| Compound | Symmetry | System | Functional | Remark | Result | experimental value |
|---|---|---|---|---|---|---|
| B2 RhAl | Pm-3m | - | PBEsol | - | density of states within about 0.2 eV of the Fermi energy 0.305 states/eV per atom; avg. Fermi velocity vF 5.302 10⁵ m/s | - |
| Np₂Rh₂Sn | P4/mbm, tetragonal | ε_[001] = +1%, uniaxial | TASK | - | density of states within about 0.2 eV of the Fermi energy 1.089 states/eV per atom; DOS spin polarization near EF 69.46 %; highest spin magnetic moment among all atomic sites 3.864 Bohr magnetons | - |
| SrBaHfVO₆ | F4̄3m, cubic | ferromagnetic | PBEsol | - | formation energy -3.15 eV per atom | - |
| Au₂PBi | I4̄2d, tetragonal | - | LDA | - | density of states within about 0.2 eV of the Fermi energy 0.498 states/eV per atom | - |
| Ga₆Al₂P₅Sb₃ | R3m, rhombohedral | ε_biax = +0.8% in the (112̄0) plane | r²SCAN | - | mean atomic volume 23.7 Å³/atom | - |
| CdHg₃MgTe₅ | R3m, rhombohedral | - | PBEsol | - | mean atomic volume 34.3 Å³/atom | - |
| Cs₂RbLaF₆ | Fm3̄m, cubic | - | BLYP | doubtful | reciprocal of the direction-averaged inverse hole effective mass 1.892 m₀ | - |
| Ga₅As₂Sb₃ | I4̄m2, tetragonal | - | HSE06 | - | formation energy -0.31 eV per atom | - |
| Ba₃ZnP₂O | P4/mmm, tetragonal | - | r²SCAN | - | me* 0.49 m₀ | - |
| HfTa2W8 | C2/m | -0.75% uniaxial strain along [001] | r²SCAN | - | unit-cell parameter a 16.46 Å; unit cell dimension b 3.200 Å; c lattice constant 7.156 Å; calculated density 18.36 g/cm³; average nearest-neighbor distance 2.740 Å; minimum first-shell coordination distance d_min of Ta 2.746 Å | - |
| α-Sr2VO4 | I4/mmm | - | r²SCAN | - | unit-cell parameter a 3.799 Å; c lattice constant 12.74 Å; calculated density 5.243 g/cm³; average nearest-neighbor distance 2.100 Å; minimum first-shell coordination distance d_min of Sr 2.495 Å; longest Sr bond length in the first coordination shell 2.690 Å | a = 3.837, c = 12.569 Å (single crystal, single-crystal diffraction) |
| brookite TiO2 | Pbca | - | HSE06 | - | calculated bandgap 3.80 eV | band gap = 3.2 eV (brookite, approximate) |
| FeCSi | C2/m, monoclinic | - | r²SCAN | not the ground state | density of states within about 0.2 eV of the Fermi energy 0.282 states/eV per atom; DOS spin polarization near EF 23.60 %; highest spin magnetic moment among all atomic sites 0.756 Bohr magnetons | - |
| TiBi2FeO6 | R3 | - | PBEsol+DMFT | - | long-time d-shell moment in the paramagnet (maximum over sites) 3.800 Bohr magnetons; maximum equal-time d-shell moment 3.831 Bohr magnetons | - |
| Nb₄W₂CoNi | R3̄m, rhombohedral | ε_biax = +1% in the (0001) plane | r²SCAN+rVV10 | - | density of states within about 0.2 eV of the Fermi energy 0.824 states/eV per atom; DOS spin polarization near EF 2.86 %; highest spin magnetic moment among all atomic sites 1.655 Bohr magnetons | - |
| CoNi₂Si₄ | R3̄m, rhombohedral | - | PBEsol | without LO-TO splitting | ω_max(Γ) 399 1/cm | - |
| Pb₂GeCl₆ | R3̄m, rhombohedral | - | r²SCAN+rVV10 | - | B0 19 GPa | - |
| TiPtIn | P6̄2m, hexagonal | - | PBEsol | - | net magnetization 0.10 Bohr magnetons per atom | - |
| Rb₄F₃Br | Pmmm, orthorhombic | lattice parameters set to Cs₄F₃Br values | PBEsol | - | me* 0.48 m₀ | - |
| AgCu | P4/mmm, tetragonal | ε_[100] = -2%, uniaxial | PBEsol | - | mean atomic volume 14.0 Å³/atom | - |
| TiSn₂S₄Se₂ | P3̄m1, trigonal | lattice parameters set to HfSn₂S₄Se₂ values | HSE06+D3(BJ) | - | calculated bandgap 1.27 eV | - |
| 3R-TaSe2 | R3m | at 8 GPa | HSE06+D3(BJ) | - | density of states within about 0.2 eV of the Fermi energy 0.570 states/eV per atom; avg. Fermi velocity vF 3.960 10⁵ m/s | - |
| wolframite-type magnesium tungstate | - | ε_[100] = -0.75%, uniaxial | PBEsol | doubtful | reciprocal of the direction-averaged inverse hole effective mass 4.019 m₀ | - |
| CaCuAuSn₂ | P1, triclinic | - | PBEsol | - | calculated bandgap 0.00 eV | - |